Calculated properties

With SCAN+rVV10, we obtain for Sr4In6O12S (I-43m) a mean atomic volume of 22.1 Å³/atom.
Calculations on BaAlCuS3 (Cmcm) with DFT-PBEsol yield a ΔEf of -1.21 eV atom⁻¹.
With HSE06+D3, we obtain for CClN (I4mm) (at 4 gigapascals) a calculated Eg (direct) of 6.020 eV.
With DFT-r2SCAN, we obtain for Co3AgCu2Au2 intermetallic (R3m) a DOS near EF (about ±0.2 eV) of 0.510 states/eV per atom, a spin polarization near the Fermi level of -46.13 % and a maximum local spin moment of 2.008 μB.
With DFT-PBEsol, we obtain for titanium vanadium molybdenum carbide (Ti2VMoC4) (C2/m) (remark: without LO-TO splitting) an ω_max(Γ) of 743 cm^-1.
With DFT-PBEsol, we obtain for GdVO4 (gadolinium vanadate) (I41/amd) a net spin moment of 1.17 μB/atom.
With r2SCAN+D3(BJ)-ATM, we obtain for AsC2V4Zn (P-6m2) (under uniaxial strain of -1.5% in the [11-20] direction) a mean atomic volume of 11.6 Å³/atom.
Calculations on orthorhombic chromium monoboride with MGGAC yield a DOS near EF (about ±0.2 eV) of 0.607 states/eV per atom and a ⟨vF⟩ of 3.565 10⁵ m/s.
With PET-OMat-S (machine-learned potential), we obtain for scandium indium carbide (ScIn3C3) (P63/mmc) (in the ScGa3C3 lattice) (remark: without LO-TO splitting) an ω_max(Γ) of 833 cm^-1.
Calculations on Bi2ClLaO4 (P4/mmm) ((001) in-plane biaxial strain of +1%) with DFT-r2SCAN yield a lattice strain perpendicular to the (001) planes of -0.678 %.
With r2SCAN+D3(BJ), we obtain for Pt2Se7TeV2 (P3m1) (spin-polarized, FM) an a-axis lattice constant of 3.632 Å, a c-axis length of 22.93 Å, a density ρ of 7.436 g/cm^3 and an avg. NN distance rNN of 2.525 Å.
Calculations on TiAu8 intermetallic (I4/mmm) with EAM (force field) yield a mean atomic volume of 17.2 Å³/atom.
Calculations on bismuth indium telluride (BiInTe3) (R3m) with HISS+SOC yield a calculated Eg (direct) of 0.362 eV.
Measurements on CoSi (P213) find a bulk modulus of 207 GPa. Calculations on B20 cobalt monosilicide (P213) with DFT-r2SCAN yield a bulk modulus B0 of 246 GPa.
With DFT-PBEsol, we obtain for Hf2TlC (P63/mmc) (-3% uniaxial strain along [0001]) a calculated electronic band gap of 0.00 eV.
With rev-vdW-DF2, we obtain for YPd2Al3 intermetallic (P6/mmm) a ΔEf of -0.86 eV atom⁻¹.
Calculations on magnesium zinc indium selenide (MgZnIn4Se8) (R3m) with DFT-r2SCAN yield a calculated electronic band gap of 0.38 eV.
Calculations on magnesium scandium manganese sulfide (Mg2Sc3MnS8) (R-3m) (at 2 gigapascals) with DFT-r2SCAN yield a net spin moment of 0.29 μB/atom.
Calculations on calcium cobalt oxide (Ca3CoO) (Pm-3m) with DFT-HSE06 yield a DOS near EF (about ±0.2 eV) of 0.450 states/eV per atom, a spin polarization near the Fermi level of -4.63 % and a maximum local spin moment of 1.978 μB.
Calculations on ZnO2 (zinc peroxide) (I41/amd) with DFT (LDA) yield a mean atomic volume of 11.2 Å³/atom.
Calculations on C14H14N4O6 (P-1) with DFT (LDA) yield an electron effective mass of 4.15 m₀.
With mBJ, we obtain for Ba3F8O6PbW2 (P1) (remark: doubtful) an electron effective mass of 2.01 m₀.
Calculations on Hf3IrPdIn3 intermetallic (P-6) ((11-20) in-plane biaxial strain of +2%) with BEEF-vdW yield a DOS near EF (about ±0.2 eV) of 0.407 states/eV per atom.
In the lab, SO2 (Aea2) shows a volume of 18.45 Å³/atom (143 K, diffraction). Calculations on SO2 (sulphur dioxide) (P1) with r2SCAN+D3(BJ) yield a mean atomic volume of 17.3 Å³/atom.